{"formula": "LiBO₂ (lithium metaborate)", "sg": "Aem2, No. 39", "xc": "DFT-HSE06", "calculated minimum vertical gap between the valence and conduction bands [eV]": 7.38, "observed": "LiBO2 (P21/c): optical gap 7.56 eV (vacuum-UV transmission cutoff)"}
{"formula": "VMo₃Ni₂B₄", "sg": "Amm2, No. 38", "xc": "DFT-r2SCAN", "total magnetic moment per atom [μB/atom]": 0.00}
{"formula": "Cs₂CoFe₂O₆", "sg": "I4̄2d, No. 122", "xc": "r²SCAN linear response", "spin-wave bandwidth (linear response) [meV]": 288, "Curie-Weiss temperature from linear response [K]": -1973, "linear-response magnon speed [km s⁻¹]": 83.1}
{"formula": "TiHg", "sg": "P4/mmm, No. 123", "xc": "DFT-r2SCAN", "cell volume per atom [Å³/atom]": 18.6, "observed": "volume 18.29 Å³/atom (diffraction)"}
{"formula": "K₂AgF₆", "sg": "C2/m, No. 12", "case": "compare: mixture", "xc": "DFT (LDA)", "LDA equilibrium volume [Å³/atom]": 13.50, "LDA formation energy [eV/atom]": -2.014, "maximum atomic moment m_max within the LDA [Bohr magnetons]": 0.32}
{"formula": "Li5Fe3O8", "sg": "C2", "xc": "r²SCAN+U", "ρ [g/cm³]": 3.94, "ΔE vs. competing phases [meV/atom]": 17}
{"formula": "La₂Bi", "sg": "I4/mmm, No. 139", "case": "element: F", "xc": "DFT-r2SCAN", "unsigned volume change on fluorine uptake, per atom taken up [Å^3]": 5.3}
{"formula": "NiMn2FeO6", "sg": "P1", "xc": "DFT-r2SCAN", "maximum atomic magnetic moment μ_max [Bohr magnetons]": 3.65, "spontaneous magnetization [T]": 0.00, "energy advantage of parallel spin alignment over the best alternative arrangement [meV per magnetic atom]": -181}
{"formula": "CdMnWI₇", "sg": "C2, No. 5", "xc": "r²SCAN+U+rVV10", "formation enthalpy [eV/atom]": -0.52}
{"formula": "Ba₂LaOsO₆", "sg": "C2/m, No. 12", "xc": "DFT-r2SCAN", "cell volume per atom [Å³/atom]": 15.8}
{"formula": "ThGeSi", "sg": "P6̄m2, No. 187", "xc": "DFT-r2SCAN", "ρ [g/cm³]": 8.53, "ΔE vs. competing phases [meV/atom]": 98, "E_coh per atom [eV/atom]": 5.38, "electronic density of states at the Fermi level N(EF) [per eV per atom]": 0.44}
{"formula": "Ac2NiMnO6", "sg": "Fm-3m", "xc": "r²SCAN+U fit to orders", "spin-wave bandwidth (total-energy mapping method) [meV]": 257, "Weiss temperature θ from a fit to spin-configuration energies [K]": 488, "spin wave stiffness coefficient from exchange constants fitted to spin configurations [meV Å²]": 184}
{"formula": "Cs₂CuHgCl₆", "sg": "P4₂/mnm, No. 136", "xc": "r²SCAN+rVV10", "cell volume per atom [Å³/atom]": 27.9}
{"formula": "Fe₂TaGa", "sg": "Fm3̄m, No. 225", "case": "nonmagnetic calculation", "xc": "DFT-r2SCAN", "bulk modulus B [GPa]": 244}
{"formula": "K₂TlVS₄", "sg": "I4̄2m, No. 121", "case": "start: HSE06", "xc": "G0W0@HSE06", "minimum direct G0W0 band gap (HSE06 starting point) [eV]": 3.22, "smallest vertical gap relative to the band gap Eg, both from HSE06-based G₀W₀ [eV]": 0.08}
{"formula": "Mo₃Se₄", "sg": "R3̄, No. 148", "xc": "DFT-PBEsol", "ρ [g/cm³]": 6.93, "electronic density of states at the Fermi level N(EF) [per eV per atom]": 0.76, "observed": "density 6.81 g/cm³ (rhombohedral Chevrel phase)"}